Formula & Space group & System & expt. & Method & Cell volume per atom [A^3/atom] \\
\hline
Ru5MnTi6 & Immm & - & - & DFT-r2SCAN & 14.2 \\
Fe4Mn8Y & Cm & - & - & DFT-r2SCAN & 14.3 \\
VK3O4 & Fmm2 & no spin & VK3O4 (I-42m): volume = 17.82 Å³/atom (diffraction) & DFT-HSE06 & 18.0 \\
Al8Fe4Sc & I4/mmm & - & - & DFT-r2SCAN & 14.2 \\
C14 Zn2Ti & P63/mmc & - & volume = 15.19 Å³/atom (diffraction) & DFT-r2SCAN & 14.8 \\
PS2 & P21 & - & - & r²SCAN+rVV10 & 22.2 \\
SnTi3 & Cmcm & - & - & DFT-r2SCAN & 18.1 \\
Ti3PtN2 & P63/mmc & - & - & DFT-r2SCAN & 11.6 \\
CdCu2GeTe2Se2 & Fmm2 & - & - & DFT-r2SCAN & 25.8 \\
cubic Laves phase Fe2Gd & - & - & - & DFT-r2SCAN & 16.8 \\
IrGe & Pnma & - & volume = 15.37 Å³/atom (diffraction) & DFT-PBEsol & 15.4 \\
Pt6Sc2B & R-3m & - & - & DFT-r2SCAN & 15.2 \\
CrTa2B2 & P4/mbm & - & - & DFT-PBEsol & 11.1 \\
defect chalcopyrite Ga2ZnSe4 & I-4 & - & - & DFT-r2SCAN & 24.2 \\
AgGaSe2O8 & R-3 & - & - & r²SCAN+rVV10 & 12.1 \\
Hf2Y2O7 & Ama2 & no spin & - & DFT-r2SCAN & 12.9 \\
V3Ca5O12 & Pnma & - & - & DFT-r2SCAN & 14.0 \\
ZnSc3C & Imma & - & - & DFT-r2SCAN & 17.9 \\
Nb2Ta3B6 & Amm2 & - & - & DFT-r2SCAN & 10.7 \\
SiPN3 & P21 & - & - & DFT-r2SCAN & 11.2 \\
Ca3AsCl3 & Pm-3m & - & - & DFT-r2SCAN & 27.1 \\
Bi2CuFeO6 & R3 & - & - & r²SCAN+U & 12.1 \\
In2CuPS2 & I-4m2 & - & - & DFT-r2SCAN & 22.7 \\
Ag3SbTe3 & R-3 & - & - & r²SCAN+rVV10 & 27.1 \\
Ga13Fe11O32 & P-1 & - & - & r²SCAN+U & 10.5 \\
Bi2AlIn & I-42d & - & - & r²SCAN+rVV10 & 34.7 \\
RhAsSe & Pbca & - & - & DFT-r2SCAN & 18.1 \\
NiLaSi2 & Cmcm & - & - & DFT-r2SCAN & 18.0 \\
NaCu2TaSe4 & Ama2 & - & - & r²SCANh & 26.2 \\
PtCaSi3 & I4mm & - & - & DFT-r2SCAN & 17.6 \\
Nb3MoO6 & P1 & - & - & r²SCAN+U & 11.6 \\
Na2H(BH4) & Cm & - & - & DFT-r2SCAN & 10.8 \\